Compound, Space group, System, Functional, Remark, Formation energy [eV/atom], lab value
Pd3PtGeSi3, Pm, -, RPBE, doubtful: it includes the strain energy of another functional's geometry, -0.47, -
La5Sn3Cl, P63/mcm, -, DFT-LDA, doubtful: it includes the strain energy of another functional's geometry, -1.08, -
BiSb3Se3Te3, #6, -, PET-MAD-S 1.6+D3(BJ) (machine-learned potential), -, -0.27, -
TiSi3C4, #156, -, PET-OMAD-S+D3(BJ) (machine-learned potential), -, -0.18, -
PtCu5, P-3m1, -, DFT (PBEsol), -, -0.03, -
InScO3, #161, -, r2SCAN meta-GGA, doubtful: it includes the strain energy of another functional's geometry, -2.81, -
Mo3ReS5Te3, #6, -, PET-MAD-S 1.6 (machine-learned potential), doubtful: it includes the strain energy of another functional's geometry, -0.52, -
ordered Ge1.5Si1.5N4, #6, -, PET-OMat-S (machine-learned potential), -, -0.62, -
AlGa3P4, P-43m, -, DFT (PBE), -, -0.47, -
Nb3S3Te2Se, -, nanosheet, r2SCAN meta-GGA, -, -0.92, -
Ba2PtAuAs2, #187, -, DFT (PBE), doubtful: it includes the strain energy of another functional's geometry, -0.97, -
Ti3Sn, Pm-3m, -, revPBE, doubtful: it includes the strain energy of another functional's geometry, -0.23, -
In5AlAs6, #25, -, DFT (PBEsol), -, -0.23, -
ordered NbWS1.5Se2.5, #156, -, PBE+D3(BJ), -, -0.82, -
Sn2CSi9, #143, -, DFT (PBE), -, 0.15, -
TiSn3S4Te3Se, Cm, -, PBE+rVV10L, doubtful: it includes the strain energy of another functional's geometry, -0.48, -
MgHg2S3, #156, -, DFT (PBEsol), -, -0.58, -
Ta2S5, #12, -, DFT-LDA, doubtful: it includes the strain energy of another functional's geometry, -1.03, -
Ti2TaPd3Ge3, #38, -, DFT (PBE), -, -0.55, -
ordered Sb2Se1.5Te1.5, #10, "nanosheet, 1L", rev-vdW-DF2, -, -0.12, -
CoGa3, #136, -, MACE-MPA-0 (machine-learned potential), -, -0.28, "formation enthalpy -117.6 kJ/mol (powder, 298 K, direct synthesis calorimetry)"
ordered Mg0.5Zn0.5Sn2O5, #38, -, r2SCAN meta-GGA, -, -1.94, -
3R-LaCuO2, -, -, MACE-MPA-0+D3(BJ) (machine-learned potential), -, -2.45, -
GeSi2N4, R3m, -, DFT (PBE), -, -0.56, -
SrAu2As2, P4/nmm, -, revPBE+D3(BJ), doubtful: it includes the strain energy of another functional's geometry, -0.47, -
Ba2SrHfTi2O9, #65, -, LAK, doubtful: it includes the strain energy of another functional's geometry, -3.55, -
CsZr2As2, #139, -, DFT (PBEsol), -, -0.71, -
TiGe2O6, #5, -, SevenNet-l3i5+D3(BJ) (machine-learned potential), -, -2.08, -
ScVGe4, #22, -, DFT-LDA, doubtful: it includes the strain energy of another functional's geometry, -0.35, -
AlIn2Ga3N6, #12, -, r2SCAN+D3(BJ), -, -0.28, -
ordered Sn0.5Ge0.5O2, #65, -, PBE+D3, doubtful: it includes the strain energy of another functional's geometry, -1.69, -
TiNbRh5Cu2Al5, #99, -, DFT (PBE), doubtful: it includes the strain energy of another functional's geometry, -0.70, -